Simulation summary

[GGA-PBE] trigonal Li₂BaPt₂ in #164: computed band gap = 0.26 eV
[r2SCAN meta-GGA] ilmenite-type NaBiO₃, (0001) surface plane, against: water: semilocal ionisation energy = 6.09 eV, semilocal electron affinity = 4.37 eV
[r2SCAN meta-GGA] hexagonal GdMgGa in #189: volume = 23.0 Å³ per atom
[r2SCAN+rVV10] tetragonal CaBe₂N₂ in #140: volume = 10.5 Å³ per atom
[GGA-PBE] Ti2OsCu2 in I4/mmm: density = 9.80 g/cm³, energy above competing phases = 2 meV/atom, cohesive energy = 5.56 eV/atom, states at Fermi level = 0.61 per eV per atom
[derived from diffusion Monte Carlo on cohesion (with LDA's fixed nodes, against r2SCAN+rVV10)] trigonal SbSeI in #156: lowering of the cohesive energy by diffusion Monte Carlo = 0.23 eV per atom
[r2SCAN meta-GGA] orthorhombic CsFeOSe in #46: volume = 24.7 Å³ per atom
[PBE linear response, Monte Carlo] Heusler Co₂FeSi, transition: Curie: Curie temperature by linear response = 1031 K; vs measured: Curie temperature = 1100 K (bulk)
[r2SCAN meta-GGA] rhombohedral FrYV₂O₇ in #160: volume = 20.1 Å³ per atom
[r2SCAN+rVV10] rhombohedral Cs₂K₄SbP in #166: density = 3.33 g/cm³, cohesive energy = 1.92 eV/atom
[GGA-PBEsol] monoclinic Hg₃(BO₃)₂ in #12: magnetic moment = 0.00 μB per atom
[r2SCAN+U] monoclinic NaYFe₂O₆ in #11: volume = 10.6 Å³ per atom
[r2SCAN+rVV10] Rb2CaMgI6 in Fm-3m: volume = 41.7 Å³ per atom
[r2SCAN meta-GGA] orthorhombic MgFeH₄ in #63: formation energy = -0.10 eV per atom
[r2SCAN meta-GGA] rhombohedral EuTaCN in #160: formation energy = -0.87 eV per atom
[r2SCAN meta-GGA] rhombohedral GaSi₈P in #160: magnetic moment = 0.00 μB per atom
[r2SCAN+rVV10] orthorhombic Ce₄C₂Cl₅ in #71: formation energy = -1.94 eV per atom
[r2SCAN meta-GGA] Ta2Ni7Ga3 in P-3m1: volume = 12.4 Å³ per atom
[r2SCAN+rVV10] LiBa4W2N7 in P2/c: formation energy = -1.14 eV per atom
[vdW-DF3-opt2] CdSiTe3 in C2/m: volume = 33.1 Å³ per atom
[GGA-PBE] rock-salt HgS in Fm-3m: density = 8.96 g/cm³, energy above competing phases = 186 meV/atom, cohesive energy = 1.59 eV/atom, states at Fermi level = 0.58 per eV per atom; vs measured: HgS (phase not stated): cohesive energy = 95 kcal/mol; HgS (red, hexagonal, P3121): density = 8.17 g/cm³ (298 K)
[r2SCAN+U+rVV10] monoclinic FeWCl₆ in #3: density = 4.15 g/cm³, energy above competing phases = 22 meV/atom
[r2SCAN meta-GGA] monoclinic Li₅Hg₂As₃Se₁₂ in #7: Bader charge of Se = -0.60 e
[r2SCAN meta-GGA] orthorhombic K₂NiAs₂ in #63: volume = 28.0 Å³ per atom; vs measured: volume = 26.32 Å³/atom (diffraction)